Computed values

When YZrB4 [P6/mmm] is calculated with mBEEF, the computed band-gap energy is 0.00 eV.

We ran r²SCAN on orthorhombic Y2AlSi2 [Immm, no. 71] (biaxial ε_∥ = -0.5%, (001) plane) and found that its electronic DOS in a window of about ±0.2 eV centered on the Fermi energy is 0.447 states/eV per atom, its elastic strain energy is 0.602 meV/atom and its average in-plane normal stress (+ tensile, − compressive) is -0.924 GPa.

When tetragonal AgHg2GaS4 [I-42m, no. 121] is calculated with PET-OMAD-S (machine-learned potential), the volume is 23.1 Å³/atom.

We ran PBEsol on monoclinic GaSbO4 [P2/c, no. 13] and found that its K_0 is 195 GPa.

We ran revPBE0 on rhombohedral Sn2Pb3Se2Te3 [R3m, no. 160] and found that its computed band-gap energy is 1.19 eV.

When cubic Rh7Al [Fm-3m, no. 225] is calculated with HSE06, the volume is 13.5 Å³/atom.

When trigonal In3Al3NP5 [P3m1, no. 156] (at a pressure of 3 GPa) is calculated with PET-OMat-S (machine-learned potential), the volume is 21.0 Å³/atom.

When rhombohedral RbBaSrO6Br [R3m, no. 160] is calculated with r2SCAN+D3(BJ), the computed band-gap energy is 1.73 eV.

When tetragonal V3Mo5 [P4/mmm, no. 123] is calculated with HSE06, the K_0 is 261 GPa.

We ran AM05+SOC on cubic ordered Ba0.5Sr0.25Ca0.25 [F-43m, no. 216] and found that its volume is 53.0 Å³/atom.

We ran mBJ on monoclinic Cs2NaInI4 [P2/m, no. 10] (biaxial ε_∥ = +2%, (001) plane) and found that its computed smallest valence-to-conduction band gap at the same k-point is 3.615 eV.

We ran HSE06 on orthorhombic Zr3CN2 [Immm, no. 71] (remark: doubtful: it includes the strain energy of another functional's geometry) and found that its formation enthalpy is -1.63 eV per atom.

In the lab, Ba3V2O8 (R-3m) at ambient pressure shows a band gap of 3.8 eV (powder, diffuse reflectance). When gurimite (Ba3V2O8) (at a pressure of 8 GPa) is calculated with HSE06, the computed band-gap energy is 5.51 eV.

We ran r²SCAN on Y3Ru2Ni [P4/mmm] (+1% biaxial strain in the (110) plane) and found that its strain along the (110) plane normal is -0.889 %.

We ran HSE06 on trigonal ScTi3Sb2P2 [P3m1, no. 156] and found that its computed band-gap energy is 0.00 eV.

We ran PBEsol on LiTiRhPb [F-43m] (-0.5% uniaxial strain along [001]) and found that its volume is 15.7 Å³/atom.